PET-MAD-S 1.6 (machine-learned potential) gives intermetallic PtCu₃ (P4/nmm) (+1.2% biaxial strain in the (001) plane) a volume per atom of 12.5 Å^3/atom. r2SCAN gives Lu6Zn4CdSi (Cmmm) (on the lattice of Sc6Zn4CdSi) a density of states within about 0.4 eV of the Fermi energy of 0.545 states/eV per atom, a modulus of rigidity (Hill average) of 53.58 GPa, a Young's modulus E in the Hill approximation of 139.3 GPa, a Poisson's ratio from the Hill-averaged bulk and shear moduli of 0.300, a polycrystalline longitudinal elastic wave velocity v_l of 4.191 km/s and a speed of sound (shear waves, polycrystal) of 2.241 km/s. PBEsol predicts that Na2CuSnCl6 (R3) (at 1 GPa) has a density of states within about 0.2 eV of the Fermi energy of 0.186 states/eV per atom. PBEsol gives La₄Al₂O (lanthanum aluminum oxide) (I4/mmm) a softest optical mode frequency at q = 0 (negative if unstable) of 55.39 cm^-1. PET-OMAD-S (machine-learned potential) gives In3B2SbAs4 (Imm2) (-1.2% uniaxial strain along [100]) an E_strained − E_unstrained of 0.785 meV/atom and a σ_uniaxial (tensile > 0) of -0.917 GPa. HSE06 gives AlB₄P₅ (Imm2) a calculated minimum direct energy gap of 1.180 eV. r2SCAN-L gives CsCl-type UAs a volume per atom of 22.5 Å^3/atom. When UAs (Fm-3m) is measured, the volume is 23.96 Å³/atom (diffraction). HSE06 predicts that Hg₂Cd₄SeTe₅ (Cm) has a calculated minimum direct energy gap of 0.837 eV. r2SCAN gives intermetallic ZrAu₇ (Fm3̄m) a ρ of 16.83 g cm⁻³, a mean distance to the closest neighbouring atom of 2.949 Å, a unit-cell parameter a of 8.341 Å and an average of the 12 shortest interatomic distances from the Au site of 2.949 Å. DD-r2SCANH predicts that NbOCl₂ (C2/m) has a calculated energy gap of 2.17 eV. r2SCAN gives Pt5PbGe (P4/mmm) a C33 of 260.1 GPa, a C44 of 55.61 GPa, a Poisson's ratio from the Hill-averaged bulk and shear moduli of 0.360, a polycrystalline longitudinal elastic wave velocity v_l of 3.938 km/s, a speed of sound (shear waves, polycrystal) of 1.840 km/s and a Θ_D (elastic) of 240.4 K. r2SCAN gives NaLaZr₂O₆ (sodium lanthanum zirconium oxide) (R3) a volume per atom of 13.5 Å^3/atom.